First-principles data

Task: estimate the DFT (r2SCAN) result for WCu$_2$O$_5$ (C2/m).
Answer: net magnetic moment μ 0.12 μ_B/atom

Q: What does MACE-MPA-0 (machine-learned potential) give for LaOH (R$\bar{3}$m)?
A: The formation energy from the elements is -2.36 eV per atom.

Task: estimate the hybrid DFT (HSE06) result for VNbTaN$_3$ (P3m1) ((0001) in-plane biaxial strain of +0.5%).
Answer: theoretical bandgap 0.00 eV

Task: estimate the GW (G0W0@HSE06) result for nitrogen (N) (R$\bar{3}$c) (pressurized to 1 GPa).
Answer: theoretical bandgap 13.47 eV
When N2 (Pa-3) is measured, the optical gap is 8.5 eV (film, 6 K, VUV absorption).

Task: estimate the LAK result for GeWSSe$_3$ (Pm) (fixed SnWSSe$_3$ cell).
Answer: electronic DOS in a window of about ±0.2 eV centered on the Fermi energy 0.198 states/eV per atom

Task: estimate the PET-OMat-S (machine-learned potential) result for NiAlMo$_8$Ta$_2$ (P$\bar{1}$) (remark: without LO-TO splitting).
Answer: highest optical phonon frequency at Γ 319 cm-1

Task: estimate the DFT (PBEsol) result for manganese metagermanate (MnGeO$_3$) (R32) (remark: not the ground state; without LO-TO splitting).
Answer: highest optical phonon frequency at Γ 646 cm-1

Q: What does DFT (r2SCAN) give for Cs$_2$HI (P4/mbm) ((001) in-plane biaxial strain of +1%)?
A: The energy difference ΔE with respect to the unstrained lattice is 0.486 meV/atom and the ⟨σ$_∥$⟩ (tension positive) is 0.217 GPa.

Task: estimate the SG4 result for Al$_3$CuNi$_4$ (Pmmm).
Answer: electronic DOS in a window of about ±0.2 eV centered on the Fermi energy 0.582 states/eV per atom

Q: What does PET-OMat-S+D3(BJ) (machine-learned potential) give for PbPdTi (F$\bar{4}$3m)?
A: The B$_0$ is 127 GPa.

Task: estimate the DFT (PBEsol) result for Al$_4$CuAg (C2/m) (remark: without LO-TO splitting).
Answer: highest optical phonon frequency at Γ 322 cm-1

Task: estimate the hybrid DFT (HSE06) result for Ni$_2$TaB$_4$ (Immm) (pressurized to 1.5 GPa).
Answer: theoretical bandgap 0.00 eV

Task: estimate the rev-vdW-DF2 result for ZnLaGeI (R$\bar{3}$m) ((0001) in-plane biaxial strain of +3.6%).
Answer: theoretical bandgap 0.16 eV

Q: What does DFT (PBEsol) give for ZrBaN$_2$ (R$\bar{3}$m) ((10$\bar{1}$0) in-plane biaxial strain of +1.6%) (remark: doubtful: the average over energy may be far from the value at the Fermi level itself, and can even change the other way)?
A: The electronic DOS in a window of about ±0.2 eV centered on the Fermi energy is 0.186 states/eV per atom.

Q: What does DFT (r2SCAN) give for rubidium orthosilicate (Rb$_4$SiO$_4$) (P$\bar{1}$) (-3% [100] uniaxial strain, lateral dimensions fixed)?
A: The energy difference ΔE with respect to the unstrained lattice is 3.902 meV/atom and the applied uniaxial stress (σ > 0 for tension) is -1.935 GPa.

Task: estimate the PBEsol+DMFT result for Cu$_2$Cr$_4$CN (Pmm2) (-0.75% axial strain in the [001] direction).
Answer: long-time d-shell moment in the paramagnet (maximum over sites) 0.796 μB, largest instantaneous d-shell magnetic moment 2.231 μB and quasiparticle mass renormalization 1.566